First-principles data

RbBiO2 in R-3m
functional: GW (G0W0@PBE)
theoretical minimum vertical band gap: 2.328 eV

moissanite-6H (SiC), relaxed from P63mc polymorph 2
functional: DFT-r2SCAN
theoretical minimum vertical band gap: 3.578 eV
measured: SiC (cubic, F-43m): smallest direct gap 6.0 eV (300 K)

Si5GeN8 in Pm, +0.75% isotropic strain within the (001) plane
functional: HSE06@PBE
theoretical minimum vertical band gap: 5.549 eV

2H-WSe2
functional: GW (G0W0@PBE)
remark: doubtful
theoretical minimum vertical band gap: 1.944 eV
measured: smallest direct gap 1.62 eV (300 K, piezoreflectance)